compound	symmetry	system	theory	volume [Å³/atom]	lab value
SrCdGe	P-6m2	-	PET-OMat-S (machine-learned potential)	28.3	-
CdTi	No. 129	+2% biaxial strain parallel to (001)	PET-MAD-S 1.6 (machine-learned potential)	19.1	unstrained CdTi (P4/nmm): volume 18.88 Å³/atom (diffraction)
AlB2-type B₂Hf	No. 191	pressurized to 2.5 GPa	PET-MAD-S 1.6 (machine-learned potential)	9.6	B2Hf (P6/mmm) at ambient pressure: volume 9.90 Å³/atom (diffraction)
double perovskite Ba2MgWO6	Fm-3m	at 2.5 GPa	PET-OMat-S (machine-learned potential)	13.6	Ba2MgWO6 (Fm-3m) at ambient pressure: volume 13.32 Å³/atom (diffraction)